moissanite-6H (CSi), temperature: 300, grain: 1 by Boltzmann equation in r2SCAN => isotropic average of the lattice thermal conductivity tensor at 300 K (Boltzmann transport, r2SCAN meta-GGA) 369.56 W m⁻¹ K⁻¹, lattice contribution to the thermal conductivity along the least conducting axis at 300 K, calculated by solving the BTE with the r²SCAN functional 267.32 W m⁻¹ K⁻¹, ratio of largest to smallest principal lattice thermal conductivity at 300 K from the phonon Boltzmann equation at the r²SCAN level 1.57, r2SCAN BTE mode-averaged phonon linewidth normalized by frequency at 300 K 0.13 %, coherence fraction κC/(κP + κC) at 300 K from r2SCAN BTE calculations 0.20 %, r2SCAN-BTE mean phonon thermal conductivity κph at 300 K with 1 nm grains 2.83 W m⁻¹ K⁻¹ [observed: thermal conductivity = 5 W/(cm K) (6H, 300 K)]
Sr2Nb5O9 [P4/mmm] by PBEsol => V/N 12.8 Å³/atom [observed: volume = 12.90 Å³/atom (293 K, diffraction)]
AlCdLi2 [Pmma] by r²SCAN => compression modulus 44 GPa
K2MgTe2 [Ibam], (010) surface plane by r2SCAN+rVV10 => ionization energy 4.22 eV
CdCuPd2 [P4/mmm] by r²SCAN => calculated energy band gap 0.00 eV
Hf2Ru3Y [P4/mmm] by PBEsol => V/N 17.3 Å³/atom
Cl2SY2 [R-3m] by linear response in r2SCAN => electron-phonon mass enhancement parameter λ 0.73
AuBiO2 [P2_1/m], (001) surface plane by r²SCAN => E_surf 0.22 J/m^2
As2Ni4Sm [P4_2/mnm] by r²SCAN => ρel-ph (T = 300 K, lowest-resistivity direction) 29.23 uOhm cm
CsN2P [Cmce] by r²SCAN => crystallographic density Dx 4.38 g/cm³, energy relative to the most stable decomposition products 27 meV/atom, cohesive energy (E_coh) 4.07 eV/atom
ZnAl2Si [P4/mmm], (212) surface by r2SCAN+rVV10 => E_surf 0.92 J/m^2
AlFeHf [Amm2], (111) surface plane by r²SCAN => E_surf 2.22 J/m^2
ZrTaN [P4/nmm] by r2SCAN, intrinsic part, bands filled at 300 K => spin Hall conductivity (r2SCAN) -308 ħ/e S/cm
CoSbS [P213] by DD-r2SCANH with spin-orbit coupling => offset of the lowest direct gap above the band gap computed with DD-r²SCANH 0.23 eV
IrS5Y6 [C2/m] by PBEsol => ρel-ph (T = 300 K, lowest-resistivity direction) 67.03 uOhm cm, resistivity anisotropy ρ_max/ρ_min 1.38, phonon-limited electrical resistivity at 77 K from the Ziman formula 12.29 uOhm cm, phonon-limited (1/ρ)(dρ/dT) at T = 300 K 0.364 % per K, τ_Drude(300 K) 10.1 fs, DFT-PBEsol intraband plasma frequency 2.48 eV
Cr3Mo [Cmcm], (112) surface plane, without spin polarization by LDA => E_surf 3.64 J/m^2